Computed values

DFT (r2SCAN) run on Sr₂ZrPt₃Sb₄ [No. 115], (001) biaxial strain, ε = +1.2% finished: unit-cell edge length a = 4.669 Å, c = 11.29 Å, calculated density = 9.030 g/cm^3, mean nearest-neighbor separation = 2.890 Å, d_min(Pt–first shell) = 2.688 Å, maximum first-shell bond length around platinum = 2.836 Å
rev-vdW-DF2 run on TiReS₄ [No. 164] finished: unit-cell edge length a = 3.293 Å, c = 23.57 Å, calculated density = 5.435 g/cm^3, mean nearest-neighbor separation = 2.412 Å
DFT (PBEsol) run on CsNa2Bi [Fm-3m] finished: unit-cell edge length a = 8.124 Å, calculated density = 4.804 g/cm^3, mean nearest-neighbor separation = 3.518 Å
r2SCAN+D3(BJ) run on TiBrI₂ [No. 40], +2% uniaxial strain parallel to [010] finished: unit-cell edge length a = 6.500 Å, lattice parameter b = 7.172 Å, c = 11.96 Å, calculated density = 4.545 g/cm^3, mean nearest-neighbor separation = 2.689 Å, d_min(I–first shell) = 2.783 Å
DFT (r2SCAN) run on Sr₂PtAl [No. 160] finished: unit-cell edge length a = 4.335 Å, c = 25.12 Å, calculated density = 4.840 g/cm^3, mean nearest-neighbor separation = 2.909 Å, d_min(Al–first shell) = 2.503 Å, maximum first-shell bond length around aluminum = 2.503 Å
DFT (r2SCAN) run on W₄Ir₂PtAg [No. 25] finished: unit-cell edge length a = 2.763 Å, lattice parameter b = 4.488 Å, c = 9.849 Å, calculated density = 19.34 g/cm^3, mean nearest-neighbor separation = 2.756 Å, d_min(Ir–first shell) = 2.755 Å
DFT (r2SCAN) run on SRO (SrRuO₃) [No. 74], (010) biaxial strain, ε = +2% finished: unit-cell edge length a = 5.645 Å, lattice parameter b = 7.735 Å, c = 5.743 Å, calculated density = 6.269 g/cm^3, mean nearest-neighbor separation = 2.103 Å, d_min(Ru–first shell) = 1.969 Å; vs observed: unstrained SrRuO3 (orthorhombic, Pnma): density 6.484 g/cm³
r2SCAN+D3(BJ) run on C₁₀H₁₀Br₄ [No. 14] finished: unit-cell edge length a = 6.815 Å, lattice parameter b = 9.915 Å, c = 9.074 Å, calculated density = 2.505 g/cm^3, mean nearest-neighbor separation = 1.288 Å, interaxial angle β in the conventional cell = 103.4 degrees; vs observed: a = 6.97, b = 9.88, c = 9.235 Å (single crystal, 298 K, single-crystal X-ray diffraction, on the paper's own axes)
r2SCAN+D3(BJ) run on C10H9NO2 [P21], at 1 GPa finished: unit-cell edge length a = 7.249 Å, c = 13.07 Å, calculated density = 1.502 g/cm^3, mean nearest-neighbor separation = 1.148 Å, d_min(O–first shell) = 1.211 Å, maximum first-shell bond length around oxygen = 1.215 Å
DFT (r2SCAN) run on Pd₂CdIn₅ [No. 38], P = 3 GPa (remark: doubtful) finished: unit-cell edge length a = 8.712 Å, lattice parameter b = 3.822 Å, c = 9.889 Å, d_min(Cd–first shell) = 2.833 Å
DFT (r2SCAN) run on InAl11O17 [P63/mmc] finished: unit-cell edge length a = 5.597 Å, c = 22.86 Å, calculated density = 3.661 g/cm^3, mean nearest-neighbor separation = 1.830 Å, d_min(Al–first shell) = 1.709 Å, maximum first-shell bond length around aluminum = 2.032 Å; vs observed: a = 5.599, c = 22.9 Å (beta alumina, ideal formula; beta alumina normally has excess cation)
DFT (r2SCAN) run on MgGa₂Te₄ [No. 97], P = 4 GPa finished: unit-cell edge length a = 7.637 Å, c = 6.511 Å, calculated density = 5.896 g/cm^3, mean nearest-neighbor separation = 2.696 Å
DFT (r2SCAN) run on In₅N₂P₂Sb [No. 160] finished: unit-cell edge length a = 3.968 Å, c = 50.51 Å, calculated density = 5.682 g/cm^3, mean nearest-neighbor separation = 2.358 Å, d_min(In–first shell) = 2.140 Å, maximum first-shell bond length around indium = 2.550 Å
HSE06+D3 run on C₆H₈N₈O₈ [No. 12], P = 4.5 GPa finished: unit-cell edge length a = 11.96 Å, lattice parameter b = 9.599 Å, c = 4.867 Å, calculated density = 2.135 g/cm^3, mean nearest-neighbor separation = 1.192 Å, d_min(N–first shell) = 1.011 Å; vs observed: C6H8N8O8 (C2/m): a = 12.194, b = 9.883, c = 5.213 Å (294 K, X-ray diffraction, on the paper's own axes)
DFT (r2SCAN) run on PtNi₂In₄ [No. 166], +1.5% uniaxial strain parallel to [0001] finished: unit-cell edge length a = 4.130 Å, c = 27.45 Å, calculated density = 9.479 g/cm^3, mean nearest-neighbor separation = 2.635 Å, d_min(Pt–first shell) = 2.622 Å, maximum first-shell bond length around platinum = 2.766 Å
rev-vdW-DF2 run on TaMoS₂Se₂ [No. 160] finished: unit-cell edge length a = 3.315 Å, c = 37.20 Å, calculated density = 7.021 g/cm^3, mean nearest-neighbor separation = 2.488 Å
hybrid DFT (HSE06) run on TaVP₂O₁₀ [No. 99] finished: unit-cell edge length a = 6.268 Å, c = 4.204 Å, calculated density = 4.564 g/cm^3, mean nearest-neighbor separation = 1.562 Å, d_min(O–first shell) = 1.514 Å, maximum first-shell bond length around oxygen = 1.778 Å
DFT (PBEsol) run on Ag2ZnSnS4 [Fmm2] finished: unit-cell edge length a = 7.741 Å, lattice parameter b = 7.743 Å, c = 11.88 Å, calculated density = 4.927 g/cm^3, mean nearest-neighbor separation = 2.392 Å; vs observed: Ag2ZnSnS4 (pirquitasite, I-4): density 4.822 g/cm³ (X-ray density, natural mineral)
hybrid DFT (HSE06) run on Rb₂ZnSnTe₄ [No. 121] finished: unit-cell edge length a = 8.953 Å, c = 7.258 Å, calculated density = 4.940 g/cm^3, mean nearest-neighbor separation = 2.958 Å, d_min(Sn–first shell) = 2.764 Å, maximum first-shell bond length around tin = 2.764 Å
r2SCAN+D3(BJ) run on NbW₃S₅Te₃ [No. 156], (0001) biaxial strain, ε = -1.5% finished: unit-cell edge length a = 3.285 Å, c = 26.05 Å, calculated density = 8.099 g/cm^3, mean nearest-neighbor separation = 2.498 Å, d_min(W–first shell) = 2.405 Å, maximum first-shell bond length around tungsten = 2.708 Å
DFT (PBEsol) run on Co₂RuNiCu₃ [No. 38] finished: unit-cell edge length a = 3.543 Å, lattice parameter b = 3.547 Å, c = 24.91 Å, calculated density = 9.935 g/cm^3, mean nearest-neighbor separation = 2.463 Å
r2SCAN+D3(BJ) run on C₂₆H₁₀F₄S₄ [No. 14], P = 0.5 GPa finished: unit-cell edge length a = 3.728 Å, lattice parameter b = 12.30 Å, c = 21.11 Å, calculated density = 1.830 g/cm^3, mean nearest-neighbor separation = 1.270 Å, d_min(S–first shell) = 1.703 Å
hybrid DFT (HSE06) run on Ru2P2SeS [P-1], P-1 order with 36% unlike pairs finished: unit-cell edge length a = 5.777 Å, lattice parameter b = 5.862 Å, c = 11.65 Å, calculated density = 6.780 g/cm^3, mean nearest-neighbor separation = 2.295 Å
DFT (r2SCAN) run on In₄AlN₄As [No. 160], -2.4% uniaxial strain parallel to [0001] finished: unit-cell edge length a = 3.577 Å, c = 44.35 Å, calculated density = 6.255 g/cm^3, mean nearest-neighbor separation = 2.120 Å, d_min(Al–first shell) = 1.850 Å, maximum first-shell bond length around aluminum = 2.118 Å
DFT (r2SCAN) run on H2V2O5 [C2/m], -2.4% biaxial strain in the (001) plane finished: unit-cell edge length a = 11.69 Å, lattice parameter b = 2.808 Å, c = 4.903 Å, calculated density = 3.807 g/cm^3, mean nearest-neighbor separation = 1.375 Å, d_min(O–first shell) = 1.016 Å; vs observed: H2V2O5 (C2/m): a = 12.208, b = 2.997, c = 4.84 Å (nanostructure, powder X-ray diffraction, on the paper's own axes)
DFT (r2SCAN) run on Ti₃O [No. 155], P = 2 GPa finished: unit-cell edge length a = 5.117 Å, c = 28.51 Å, calculated density = 4.919 g/cm^3, mean nearest-neighbor separation = 2.064 Å, d_min(O–first shell) = 2.063 Å, maximum first-shell bond length around oxygen = 2.068 Å
DFT (r2SCAN) run on MoNiAg2Al6 [Amm2], -2% uniaxial strain along [100] finished: unit-cell edge length a = 4.391 Å, lattice parameter b = 4.438 Å, c = 15.19 Å, calculated density = 5.973 g/cm^3, mean nearest-neighbor separation = 2.580 Å, d_min(Al–first shell) = 2.455 Å
DFT (r2SCAN) run on Pd₇In [No. 139], P = 7.5 GPa finished: unit-cell edge length a = 3.901 Å, c = 15.67 Å, calculated density = 11.98 g/cm^3, mean nearest-neighbor separation = 2.747 Å, d_min(In–first shell) = 2.758 Å, maximum first-shell bond length around indium = 2.779 Å
DFT (PBEsol) run on aluminum niobate (AlNbO₄) [No. 18], (100) biaxial strain, ε = -0.5% finished: unit-cell edge length a = 4.516 Å, lattice parameter b = 4.912 Å, c = 5.460 Å, calculated density = 5.043 g/cm^3, mean nearest-neighbor separation = 1.914 Å, d_min(Al–first shell) = 1.869 Å
DFT (r2SCAN) run on Ba₃Sr₂CaPd₃Ag₃ [No. 5], (100) biaxial strain, ε = +2% finished: unit-cell edge length a = 10.32 Å, lattice parameter b = 11.99 Å, c = 6.584 Å, calculated density = 5.606 g/cm^3, mean nearest-neighbor separation = 3.061 Å, d_min(Ca–first shell) = 3.157 Å
DFT (r2SCAN) run on Ta2VWN4 [P3m1] finished: unit-cell edge length a = 2.862 Å, c = 11.39 Å, calculated density = 13.42 g/cm^3, mean nearest-neighbor separation = 2.160 Å, d_min(N–first shell) = 2.093 Å, maximum first-shell bond length around nitrogen = 2.244 Å
DFT (r2SCAN) run on TaRu [P4/mmm] finished: unit-cell edge length a = 3.049 Å, c = 3.397 Å, calculated density = 14.83 g/cm^3, mean nearest-neighbor separation = 2.744 Å, d_min(Ta–first shell) = 2.744 Å, maximum first-shell bond length around tantalum = 3.397 Å; vs observed: a = 3.053, c = 3.389 Å (diffraction), density 14.83 g/cm³ (L1_0)